compound  symmetry  case  theory  remark  result  measured
Sr2PdPtPb6  Amm2  on the lattice of Sr2PdPtSn6  DFT-r2SCAN  -  density of states N(E) averaged over approximately E<sub>F</sub> ± 0.2 eV 0.337 states/eV per atom  -
Ba2Se2S  P-1  -  PET-OMat-S (machine-learned potential)  -  cell volume per atom 33.9 A^3/atom  -
LuZrZn6  P-6m2  -  DFT-HSE06  -  computed energy band gap 0.00 eV  -
rhombohedral In<sub>4</sub>Ga<sub>3</sub>P<sub>2</sub>As<sub>5</sub>  R3m, No. 160  -  DFT-r2SCAN  -  E<sub>form</sub> -0.37 eV per atom  -
triclinic Be<sub>2</sub>Zn<sub>3</sub>CdSe<sub>3</sub>STe<sub>2</sub>  P1, No. 1  -  DFT-r2SCAN  -  E<sub>form</sub> -0.73 eV per atom  -
cubic MnRhPtZn  F-43m, No. 216  -  DFT-r2SCAN  -  cell volume per atom 14.0 A^3/atom  -
chalcopyrite CuAlS2  I-42d  -  DFT-HSE06  without LO-TO splitting  highest optical phonon frequency at Γ 443 cm-1  highest zone-centre phonon 446 cm⁻¹ (single crystal, 300 K, Raman scattering)
monoclinic NbVRu  Cm, No. 8  -  DFT-r2SCAN  -  density of states N(E) averaged over approximately E<sub>F</sub> ± 0.4 eV 0.851 states/eV per atom; largest normal-mode wavenumber at the simulation cell's Brillouin-zone center 315.9 cm-1; V<sub>2</sub>Ru–Nb<sub>2</sub>Ru mixing energy (I4/mmm endmembers as reference) 42.08 meV atom⁻¹  -